Simulation summary

crystal, system, functional, volume [Å³/atom], measured
NiAs-type SnIr, at a pressure of 6 GPa, PBEsol, 18.6, SnIr (P63/mmc) at ambient pressure: volume 19.05 Å³/atom (diffraction)